Calculated properties

* hexagonal LiO (P63/mmc), Br substituting for Li (site 2 of 2), 1 in 16: HSE06 calculated max. energy gap near E_F 3.500 eV, calculated occupied-unoccupied gap 3.500 eV; vs observed: undoped LiO (P63/mmc): optical gap = 3.0 eV (powder, 295 K, UV/Vis diffuse reflectance)
* post-perovskite MgGeO3 (Cmcm), Pb substituting for Mg, 1 in 6: PBEsol calculated max. energy gap near E_F 1.406 eV, calculated occupied-unoccupied gap 1.406 eV; vs observed: undoped MgGeO3 (Pbca): optical gap = 5.68 eV (polycrystal, 295 K, diffuse reflectance)
* GaAl2P3 (#186): PBEsol+SOC calculated max. energy gap near E_F 1.374 eV, calculated occupied-unoccupied gap 1.374 eV
* TaOCl2Br (#12), Se_Cl defect (2-fold site), on 1 of 12 sublattice sites: r2SCAN+rVV10 calculated max. energy gap near E_F 1.413 eV, calculated occupied-unoccupied gap 1.413 eV
* Na2GeSe3 (P21/c), Br substituting for Se (site 2 of 3), 1 in 24: HSE06 calculated max. energy gap near E_F 1.116 eV, calculated occupied-unoccupied gap 1.116 eV, total spin moment per cell 1 Bohr magnetons, maximum spin magnetic moment on a single atom 0.228 Bohr magnetons; vs observed: undoped Na2GeSe3 (P21/c): band gap = 2.6 eV (absorption edge in optical transmission)
* Rb2CaBr4 (#12): r2SCAN+D3(BJ)-ATM calculated max. energy gap near E_F 4.845 eV, calculated occupied-unoccupied gap 4.845 eV
* Rb2Pt3Se4 (#69): PBEsol calculated max. energy gap near E_F 0.946 eV, calculated occupied-unoccupied gap 0.946 eV
* AgCu2BiF8 (#82): MS1 calculated max. energy gap near E_F 2.214 eV, calculated occupied-unoccupied gap 1.030 eV